Simulation summary

PBE predicts that Li5PS4Cl2 in Amm2 has a hole eff. mass (directional harmonic avg.) of 1.496 m0.

Experimentally, unstrained MgPb2TeO6 (Fm-3m) has a highest zone-centre phonon of 761 cm⁻¹ (powder, Raman). r2SCAN gives double perovskite MgPb2TeO6 in Fm-3m (biaxial ε_∥ = +1.5%, (001) plane) (remark: without LO-TO splitting) a top zone-centre optical mode of 759 cm-1.